DFT results

When Cu2MgSnS4 [I-42m] is calculated with DFT-r2SCAN, the bulk modulus B_0 is 71 GPa.
We ran DFT-r2SCAN on cubic Ba6Ga7O16 [I-43d] and found that its bulk modulus B_0 is 83 GPa.
We ran DFT-r2SCAN on Y4Ga2O [P21/m] and found that its bulk modulus B_0 is 62 GPa.
When monoclinic Fe4AlGe [C2/m] is calculated with DFT-r2SCAN, the bulk modulus B_0 is 152 GPa.
When Sc4HfN4 [I4/m] is calculated with DFT-PBEsol, the bulk modulus B_0 is 181 GPa.
When Ta2Ga [P42/mnm] is calculated with DFT-r2SCAN, the bulk modulus B_0 is 191 GPa.
We ran DFT-r2SCAN on γ-TiAl [P4/mmm] and found that its bulk modulus B_0 is 114 GPa. In experiments on TiAl (γ, P4/mmm), the bulk modulus is 110 GPa (298 K).
When cubic VCr [Pm-3m] is calculated with DFT-r2SCAN, the bulk modulus B_0 is 137 GPa.
When orthorhombic ZrTiO4 [P21212] is calculated with DFT-r2SCAN, the bulk modulus B_0 is 208 GPa. In experiments on ZrTiO4 (columbite-type (alpha-PbO2), disordered cations, Pbcn), the bulk modulus is 144 GPa (ceramic, 300 K, high-pressure x-ray diffraction).
When Bi3SbTe6 [P21/m] is calculated with DFT-r2SCAN, the bulk modulus B_0 is 20 GPa.
When monoclinic HfNi3Si2 [C2/m] is calculated with DFT-r2SCAN, the bulk modulus B_0 is 197 GPa.
We ran DFT-r2SCAN on SrPtSi3 [I4mm] and found that its bulk modulus B_0 is 106 GPa.
When orthorhombic SrPbO3 [Pnma] is calculated with r²SCAN+rVV10, the bulk modulus B_0 is 129 GPa.
When rhombohedral Ba4Nb2WO12 [R3m] is calculated with DFT-r2SCAN, the bulk modulus B_0 is 118 GPa.
We ran DFT-r2SCAN on triclinic TmMoO4 [P-1] and found that its bulk modulus B_0 is 117 GPa.
We ran DFT-r2SCAN on tetragonal Cu2BeSiTe4 [I-42m] and found that its bulk modulus B_0 is 59 GPa.
We ran DFT-r2SCAN on Y16MgRu15O48 [P-1] and found that its bulk modulus B_0 is 200 GPa.
We ran r²SCAN+rVV10 on monoclinic Sc5Te6 [C2/m] and found that its bulk modulus B_0 is 56 GPa.
When PdSnSe2 [C2/m] is calculated with r²SCAN+rVV10, the bulk modulus B_0 is 48 GPa.
We ran DFT-r2SCAN on cubic ZrGa26As27 [F-43m] and found that its bulk modulus B_0 is 71 GPa.
We ran DFT-r2SCAN on alpha″-Fe8N and found that its bulk modulus B_0 is 191 GPa.
When tetragonal Sc3ZrO [P4/mmm] is calculated with DFT-r2SCAN, the bulk modulus B_0 is 85 GPa.
When monoclinic Sn3SbTe6 [P21/m] is calculated with r²SCAN+rVV10, the bulk modulus B_0 is 30 GPa.
When Y7Cu16MnO32 [C2] is calculated with r²SCAN+U, the bulk modulus B_0 is 168 GPa.
When hexagonal GdInO3 [P63/mmc] is calculated with DFT-r2SCAN, the bulk modulus B_0 is 156 GPa.
We ran DFT-PBEsol on hexagonal Zr10Al3Sb3 [P-62m] and found that its bulk modulus B_0 is 116 GPa.
When hexagonal Cd7Ga [P-6m2] is calculated with DFT-PBEsol, the bulk modulus B_0 is 57 GPa.
We ran r²SCAN+rVV10 on Ag2GeTeS2 [Cmc21] and found that its bulk modulus B_0 is 55 GPa.
We ran DFT-r2SCAN on tetragonal KAuCd3 [I4mm] and found that its bulk modulus B_0 is 37 GPa.
We ran r²SCAN+U on rhombohedral NaVO2 [R-3m] and found that its bulk modulus B_0 is 127 GPa.
When double perovskite LiBa2OsO6 is calculated with DFT-r2SCAN, the bulk modulus B_0 is 95 GPa.
When tetragonal Hg5Te4Se [I-4] is calculated with r²SCAN+rVV10, the bulk modulus B_0 is 45 GPa.